Within PBEsol, NaCd13 (Fm-3c) is found to have a mean atomic volume of 23 Å³/atom.
trigonal copper(I) aluminate (P3m1, No. 156) was studied in PBE+D3, where its avg. Fermi velocity vF equals 1.130 10⁵ m/s.
orthorhombic WMoP2I2 (Pmc2_1, No. 26) was studied in r2SCAN+D3(BJ), where its maximum distance from P to its first-shell neighbors equals 2.642 Å.
monoclinic PdZnP4 (Pc, No. 7) was studied in PBEsol, where its mean atomic volume equals 17 Å³/atom.
Within PBE, trigonal TaWMoP3 (P3m1, No. 156) is found to have a heat of formation of -0.7 eV atom⁻¹.
Within PBE, monoclinic ScMo2Cr (P2/m, No. 10) is found to have a lowest Γ-point phonon frequency excluding acoustic modes (imaginary reported as negative) of 143.6 cm⁻¹.
hexagonal CrMoN2 (P6_3/mmc, No. 194) was studied in PET-OMat-S (machine-learned potential), where its mean atomic volume equals 9 Å³/atom.
Within PBE0, hexagonal tungsten dinitride (P6_3/mmc, No. 194) is found to have a calculated energy gap of 2.6 eV.
Zn3InPAs2 (P-6m2) was studied in PET-OMat-S (machine-learned potential), where its lowest Γ-point phonon frequency excluding acoustic modes (imaginary reported as negative) equals -27.61 cm⁻¹.
rutile GeO2 (P42/mnm) was studied in r2SCAN (remark: doubtful: it includes the strain energy of another functional's geometry), where its heat of formation equals -1.8 eV atom⁻¹. In the lab, GeO2 (P42/mnm) shows a formation enthalpy of -580.1 kJ/mol (298.15 K).
monoclinic Hf3TiS8 (P2/m, No. 10) (at the lattice parameters of Hf3ZrS8) was studied in PBE+D3(BJ), where its hole effective mass (harmonic mean over directions) equals 0.691 m_0.
A 2D slab of BiSbSeTe2 (uniaxial Δa/a0 = +1.5%, with a the shortest lattice vector) was studied in HSE06@PBE, where its valence band maximum below the vacuum level equals 5.4 eV.